At the r²SCAN level, PdTl (space group P6₃/mmc, No. 194) shows a formation energy of -0.08 eV per atom.

According to r2SCAN+rVV10, Rb₅HoO₄ (space group Pmmn, No. 59) has a largest acousto-optic figure of merit for longitudinal sound of 3.70 10⁻¹⁵ s³/kg, a largest Brillouin figure n⁷p²/ρv of 54.2 10⁻⁹ m² s/kg and a change of the mean refractive index with pressure of 7.49 10⁻³ per GPa.

At the HSE level, Cu2SiO3 (space group Cmcm) shows a theoretical least direct gap of 3.40 eV, a density of 2.68 g/cm³ and an energy above competing phases of 64 meV/atom.

At the r2SCANh level, YFeO3 (space group R3c) shows a formation energy of -2.85 eV per atom.

At the a fit to the RPA's screening (on r2SCAN's bands) level, ScRh3O6 (space group R3) shows an inverse range of the screening of 1.47 Å⁻¹.

According to DD-RSH-CAM with spin-orbit coupling, MgTi₂Ge₂O₉ (space group C2/c, No. 15) has a theoretical excess of the least direct gap over the band gap by DD-RSH-CAM of 0.15 eV.

At the r²SCAN level, Li₄Zr₅N₇ (space group P3̄m1, No. 164) shows a bulk modulus of 176 GPa.

At the Boltzmann equation in r2SCAN, with Zn's mass set to 27 level, ZnAl2SiN4 (space group I-42m) (temperature: 300, mass of: Zn, mass: 27.0) shows a share of the lattice thermal conductivity that is tunnelling between modes at 300 K by the Boltzmann equation in r2SCAN, with one element's mass changed of 0.18 %, a share of the heat-carrying phonons' scattering that is by four-phonon collisions at 300 K by the Boltzmann equation in r2SCAN, with one element's mass changed of 2.2 %, a free path beyond which half of the heat is carried at 300 K by the Boltzmann equation in r2SCAN, with one element's mass changed of 249.2 nm, a lattice thermal conductivity along a at 300 K by the Boltzmann equation in r2SCAN, with one element's mass changed of 113.04 W/(m K), a lattice thermal conductivity along b at 300 K by the Boltzmann equation in r2SCAN, with one element's mass changed of 113.04 W/(m K) and a lattice thermal conductivity along c at 300 K by the Boltzmann equation in r2SCAN, with one element's mass changed of 120.09 W/(m K).

According to r²SCAN, the (10-17) surface of Sc4TiTaMo4C10 (space group R3m) has a surface energy of 2.33 J/m².

At the r2SCAN+D4 level, Ta₃NbTe₈ (space group P3̄m1, No. 164) shows a density of 8.26 g/cm³, an energy above competing phases of 36 meV/atom and a states at Fermi level of 0.61 per eV per atom.

At the r²SCAN level, Rh₂Ir (space group Immm, No. 71) shows a density of 15.90 g/cm³, an energy above competing phases of -2 meV/atom, a cohesive energy of 6.03 eV/atom and a states at Fermi level of 1.04 per eV per atom.

According to r2SCANh, Bi₂Ti₃O₉ (space group P2₁/m, No. 11) has an electronic permittivity of 6.19, a lowest optical vibration at Γ of -210 cm⁻¹ and a highest vibration at Γ, with the longitudinal shift of 864 cm⁻¹.

At the r²SCAN level, the (111̄) face of Ba₃Al₆Si₂O₁₆ (space group C2, No. 5) shows a surface energy of 1.27 J/m².

At the r2SCAN+rVV10 level, V6GaAs (space group F4132) shows a highest vibration at Γ, without the longitudinal shift of 285 cm⁻¹.

At the r²SCAN level, W₂MoO₇F₂ (space group C2, No. 5) shows a formation energy of -2.41 eV per atom.

According to r2SCAN+U, Lu₂CuFeO₆ (space group P2₁/c, No. 14) has a theoretical Kane energy of the transition across the least direct gap of 0.31 eV, a theoretical height of the onset of absorption above the band gap of 0.00 eV, a birefringence at 589 nm of 0.300 and a refractive index at 589 nm of 2.80.

According to r2SCAN, harmonic, Fe₂Co₇Al₂B₈ (space group Immm, No. 71) has a lowest optical phonon at Γ (negative if imaginary) by r2SCAN of 78 cm⁻¹, a highest phonon at Γ without the LO shift by r2SCAN of 785 cm⁻¹, a lowest phonon among the waves that double the cell (negative if imaginary) by r2SCAN of 38 cm⁻¹, a most imaginary phonon (negative, or 0 if there is none) by r2SCAN of 0 cm⁻¹, a top of the phonon spectrum by r2SCAN of 810 cm⁻¹ and a mean phonon frequency by r2SCAN of 395 cm⁻¹.

According to r²SCAN, ZnMn2WN4 (space group Pmn21) has a magnetic moment of 0.00 μB per atom.

According to r²SCAN, Mg₄HgCd₃Zn₄As₈ (space group I4₁, No. 80) has a magnetic moment of 0.00 μB per atom.

At the HISS level, ZnAl₃GeN₅ (space group P1, No. 1) shows a theoretical band gap by HISS of 5.54 eV and a theoretical excess of the least direct gap over the band gap by HISS of 0.00 eV.

At the r2SCAN+rVV10 level, InO(NO₃) (space group R3̄, No. 148) shows a magnetic moment of 0.00 μB per atom.

At the r2SCAN+U level, ilmenite-type NiMnO₃ (temperature: 300) (remark: without scattering by spins) shows a lattice thermal conductivity in its best direction at 300 K by the Boltzmann equation in r2SCAN+U of 25.88 W/(m K), a mean lattice thermal conductivity with one isotope of each element at 300 K by the Boltzmann equation in r2SCAN+U of 25.38 W/(m K), a lattice thermal conductivity along a at 300 K by the Boltzmann equation in r2SCAN+U of 25.88 W/(m K), a lattice thermal conductivity along b at 300 K by the Boltzmann equation in r2SCAN+U of 25.88 W/(m K) and a lattice thermal conductivity along c at 300 K by the Boltzmann equation in r2SCAN+U of 23.06 W/(m K).

According to a switching path (energies and Berry phases in r2SCAN), lithium antimonate (space group R3c, No. 161) has an ideal switching field of 8.8 MV/cm.

At the r2SCAN+rVV10 level, AgBi₄Cu₃O₄Se₄ (space group P4̄2m, No. 111) shows a shear modulus of 34 GPa and a Young's modulus of 90 GPa.

When RuSi (P213) is measured, the band gap is 0.31 eV (activated resistivity). At the HSE level, FeSi-type RuSi (space group P213) shows a theoretical least direct gap of 0.83 eV.

According to r²SCAN, LiC₅ (space group C2/m, No. 12) has a shear modulus of 123 GPa and a Young's modulus of 295 GPa.

At the r2SCAN, from the elastic constants level, Ta₂V₄O₉ (space group P3̄c1, No. 165) shows a longitudinal sound speed of a polycrystal of 6.17 km/s, a shear sound speed of a polycrystal of 3.10 km/s and a Debye temperature from the elastic constants of 463 K.

According to HSE, Re₂SeS₃ (space group P1̄, No. 2) has a theoretical least direct gap of 1.46 eV.

At the HSEsol, of the electrons alone, at long wavelengths level, Mn₂GaAlSi₂ (space group P4mm, No. 99) shows a birefringence of 0.027 and a refractive index of 4.172.

According to r²SCAN, CaSc₇O₄ (space group R3m, No. 160) has a shear modulus of 40 GPa and a Young's modulus of 107 GPa.

At the r2SCAN's bands fitted to HSE06's (with spin-orbit coupling) level, InSbSe (space group Pm) shows a band gap of the bands used, in HSE06 with spin-orbit coupling of 1.30 eV.

At the HSE level, Y₂CS (space group R3̄m, No. 166) shows a magnetic moment of 0.00 μB per atom.